First-principles data

## orthorhombic lanthanum indate, +2% biaxial strain in the (001) plane
DFT-PBE results
calculated band gap: 2.57 eV

## Pb2ZrNbO6 (space group Fm-3m)
DFT-PBE results
calculated band gap: 0.00 eV

## ZrSeTe, two-dimensional structure, +3% biaxial strain in its plane
DFT-PBE results
calculated band gap: 0.17 eV

## Ba2PNbO6 (space group P4/mmm)
DFT-PBE results
calculated band gap: 0.00 eV

## BN (space group F-43m)
PBE+D3(BJ) results
calculated band gap: 4.48 eV
experimental value: band gap = 6.4 eV (cubic)

## lead(II) oxide (PbO), two-dimensional structure, +0.5% biaxial strain in its plane
DFT-HSE06 results
calculated band gap: 3.36 eV

## CsCdBr3 (space group P63/mmc), +2% uniaxial strain along [11-20], other dimensions held
HSE06@PBE results
calculated band gap: 3.98 eV
experimental value: unstrained CsCdBr3 (P63/mmc): optical gap = 4.1 eV (experimental value quoted from earlier work)

## WMoO6 (space group Pmm2), at 20 GPa
PBE0@PBE results
calculated band gap: 2.51 eV

## InB3P4 (space group P-43m)
PBE0 results
calculated band gap: 1.42 eV

## LaScAl2O6 (space group P-3m1)
PW91 results
calculated band gap: 3.54 eV

## zinc tantalate (ZnTa2O6) (space group C2/m), at 20 GPa
MS2 results
calculated band gap: 3.49 eV
experimental value: ZnTa2O6 (Pbcn) at ambient pressure: band gap = 4.36 eV

## buetschliite (K2CaC2O6), -0.5% biaxial strain in the (0001) plane
DFT-PBE results
calculated band gap: 4.35 eV